Calculated properties

compound  symmetry  system  method  remark  result  observed
cubic sodium oxide  #224  in the Ag$_{2}$O lattice  SevenNet-0 (machine-learned potential)  -  lowest optical phonon frequency at Γ (imaginary shown as negative) -131.4 cm⁻¹  -
tetragonal NbMo  #123  -  DFT (PBE)  -  lowest optical phonon frequency at Γ (imaginary shown as negative) 109.8 cm⁻¹  -
WSSe  -  2D slab  RPBE  -  lowest optical phonon frequency at Γ (imaginary shown as negative) 185.0 cm⁻¹  -
monoclinic AlB$_{6}$N$_{4}$As$_{3}$  #8  -  GFN1-xTB (tight binding)  -  lowest optical phonon frequency at Γ (imaginary shown as negative) 78.02 cm⁻¹  -
TaSi3C2Ge2  P3m1  -  GFN1-xTB (tight binding)  -  lowest optical phonon frequency at Γ (imaginary shown as negative) 26.06 cm⁻¹  -
rhombohedral GeSi$_{3}$  #160  -  PET-OMat-S (machine-learned potential)  -  lowest optical phonon frequency at Γ (imaginary shown as negative) 94.26 cm⁻¹  -
Fe2RuScO6  R3  -  SevenNet-l3i5 (machine-learned potential)  -  lowest optical phonon frequency at Γ (imaginary shown as negative) 134.9 cm⁻¹  -
hexagonal Cd$_{3}$Cs$_{2}$P$_{2}$Se  #191  -  DFT (PBE)  -  lowest optical phonon frequency at Γ (imaginary shown as negative) -83.71 cm⁻¹  -
HfNb2N3  P4/mmm  -  PET-OMAD-S (machine-learned potential)  -  lowest optical phonon frequency at Γ (imaginary shown as negative) -91.75 cm⁻¹  -
trigonal Cd$_{2}$SrSb$_{2}$  #164  -  SevenNet-0 (machine-learned potential)  -  lowest optical phonon frequency at Γ (imaginary shown as negative) 34.78 cm⁻¹  -
layered hexagonal aluminum nitride  #194  (10$\bar{1}$0)-plane biaxial strain: -1.5%  DFT (PBE)  -  lowest optical phonon frequency at Γ (imaginary shown as negative) 294.6 cm⁻¹; one-third of the trace of the high-frequency dielectric tensor 4.636; isotropically averaged refractive index n(λ → ∞) 2.153  unstrained AlN (P63mc): electronic permittivity = 4.6; unstrained AlN (phase not stated): refractive index = 2.2 (visible light)
rhombohedral Al$_{2}$Ga$_{3}$As$_{4}$P  #160  -  PET-OMat-S (machine-learned potential)  -  lowest optical phonon frequency at Γ (imaginary shown as negative) 46.87 cm⁻¹  -
cubic ZnAgCu$_{2}$  #225  -  r2SCAN meta-GGA  -  lowest optical phonon frequency at Γ (imaginary shown as negative) 143.4 cm⁻¹  -
rhombohedral tin arsenide  #160  in the BiAs lattice  MACE-MPA-0 (machine-learned potential)  doubtful: it relaxed to a cell whose proportions differ from the given one's by over 8%  lowest optical phonon frequency at Γ (imaginary shown as negative) 141.8 cm⁻¹  -
tin ditelluride  -  2D slab  r2SCAN+SOC  -  lowest optical phonon frequency at Γ (imaginary shown as negative) 71.17 cm⁻¹  -
NbP  I41md  +1.5% biaxial strain in the (100) plane, other dimensions held  DFT (PBEsol)  -  lowest optical phonon frequency at Γ (imaginary shown as negative) 177.2 cm⁻¹  -
cubic SrTiO3  Pm-3m  +4.5% biaxial strain in the (001) plane, other dimensions held  DFT (PBEsol)  -  lowest optical phonon frequency at Γ (imaginary shown as negative) -279.2 cm⁻¹; one-third of the trace of the high-frequency dielectric tensor 6.549  unstrained SrTiO3 (Pm-3m): electronic permittivity = 5.8 (powder, infrared reflectivity fit)
orthorhombic SnNiCuAu  #25  -  PET-OMat-S (machine-learned potential)  -  lowest optical phonon frequency at Γ (imaginary shown as negative) 47.46 cm⁻¹  -
anatase (titanium dioxide)  -  +1.5% shear, axes [100] and [001]  GFN1-xTB (tight binding)  -  lowest optical phonon frequency at Γ (imaginary shown as negative) -92.93 cm⁻¹  -
orthorhombic Ge$_{3}$Si$_{5}$  #38  [010] axis strained uniaxially by -2.4%  SevenNet-l3i5 (machine-learned potential)  -  lowest optical phonon frequency at Γ (imaginary shown as negative) 90.47 cm⁻¹  -
monoclinic titanium tetrachloride  #13  in the HfCl$_{4}$ lattice  PBE+D3(BJ)  -  lowest optical phonon frequency at Γ (imaginary shown as negative) 33.39 cm⁻¹; one-third of the trace of the high-frequency dielectric tensor 3.590; isotropically averaged refractive index n(λ → ∞) 1.895  -
hexagonal BeZrSi  #194  (10$\bar{1}$0)-plane biaxial strain: +0.75%  CHGNet 0.3.0 (machine-learned potential)  -  lowest optical phonon frequency at Γ (imaginary shown as negative) 73.24 cm⁻¹  -
hexagonal boron nitride  #187  (0001)-plane biaxial strain: +1%  GFN1-xTB (tight binding)  -  lowest optical phonon frequency at Γ (imaginary shown as negative) 12.07 cm⁻¹  -
tetragonal sodium orthovanadate  #121  (001)-plane biaxial strain: +1.6%  DFT (PBE)  -  lowest optical phonon frequency at Γ (imaginary shown as negative) 139.5 cm⁻¹; one-third of the trace of the high-frequency dielectric tensor 2.640; isotropically averaged refractive index n(λ → ∞) 1.625; Δn (n$_{e}$ − n$_{o}$) -0.007  -
SrYbMg4Sb4  P2/m  -  PET-OMat-S (machine-learned potential)  -  lowest optical phonon frequency at Γ (imaginary shown as negative) 34.97 cm⁻¹  -
HfSiC2  P3m1  -0.5% biaxial strain in the (11-20) plane  DFT (PBE)  -  lowest optical phonon frequency at Γ (imaginary shown as negative) 31.54 cm⁻¹  -
trigonal MoWN$_{2}$  #164  -  PET-OMat-S (machine-learned potential)  -  lowest optical phonon frequency at Γ (imaginary shown as negative) 131.8 cm⁻¹  -
rutile tin dioxide  -  [001] axis strained uniaxially by -1.5%  DFT-LDA  -  lowest optical phonon frequency at Γ (imaginary shown as negative) 86.83 cm⁻¹  -
YScInN3  I4mm  -2% biaxial strain in the (100) plane  r2SCAN meta-GGA  -  lowest optical phonon frequency at Γ (imaginary shown as negative) 115.8 cm⁻¹  -
SnSi4  R3m  on the lattice of GeSi4  PET-OMat-S (machine-learned potential)  -  lowest optical phonon frequency at Γ (imaginary shown as negative) 39.50 cm⁻¹  -
orthorhombic ZrBa$_{2}$GeO$_{6}$  #38  -  MACE-MPA-0 (machine-learned potential)  -  lowest optical phonon frequency at Γ (imaginary shown as negative) 85.92 cm⁻¹  -
CuSb2Au  Cmmm  -  DFT-LDA  -  lowest optical phonon frequency at Γ (imaginary shown as negative) -31.66 cm⁻¹  -